Calculated properties

ZrAsBr, sheet, +2% biaxial strain in its plane | DFT-PBEsol | lowest optical phonon frequency at Γ (imaginary shown as negative): 88.78 cm^-1
AgIn2Sn2 [Fmm2, no. 42], P = 1 GPa | DFT-PBEsol | maximum first-shell Ag–neighbour separation r_max: 3.536 Å | relative volume change: -1.703 %
zirconium titanate [P-4m2, no. 115], P = 6 GPa | DFT-HSE06 | theoretical energy band gap: 3.93 eV; vs expt.: ZrTiO4 (alloy, Pbcn) at ambient pressure: band gap = 3.65 eV (diffuse reflectance at room temperature)
Lu2GaAlO6 [Cm, no. 8] | MACE-MPA-0 (machine-learned potential) | bulk elastic modulus: 125 GPa
Cu6FeO4 [P42/nmc, no. 137] | PBE+U | total magnetic moment per atom: 0.36 μB/atom
RbF [Pm-3m] | SCAN | average volume per atom: 19.0 Å³/atom; vs expt.: RbF (Fm-3m): volume = 22.43 Å³/atom (diffraction)
CuAlTi2O6 [R3, no. 146] | MACE-MPA-0+D3(BJ) (machine-learned potential) (remark: without LO-TO splitting) | highest-frequency Γ mode without LO–TO splitting: 695 cm^-1
GaAl2N2As [P21] | DFT-PBE | electron effective mass: 0.18 m_0
LuNiP [F-43m] | DFT-PBE | average volume per atom: 16.9 Å³/atom
D022 hafnium trialuminide | WC | D(E) averaged from about 0.2 eV below to about 0.2 eV above E_F: 0.324 states/eV per atom | average Fermi velocity: 6.395 10⁵ m/s
W2SSe3 [C2/m, no. 12] | MACE-MPA-0+D3(BJ) (machine-learned potential) | average volume per atom: 19.9 Å³/atom
MoReTe4, sheet | DFT-PBEsol | vacuum work function: 4.43 eV
Na2AgSn [P63/mmc, no. 194], under uniaxial strain of +2.25% in the [0001] direction | PBE+D3(BJ) | average volume per atom: 25.8 Å³/atom
CSn3O8 [R3m] | DFT-PBEsol | electron effective mass: 0.34 m_0
TiSnSe [P3m1, no. 156] | MACE-MPA-0 (machine-learned potential) | lowest optical phonon frequency at Γ (imaginary shown as negative): 43.41 cm^-1
rhombohedral antimony [R-3m, no. 166] | r2SCAN+D3(BJ) (remark: doubtful) | D(E) averaged from about 0.4 eV below to about 0.4 eV above E_F: 0.157 states/eV per atom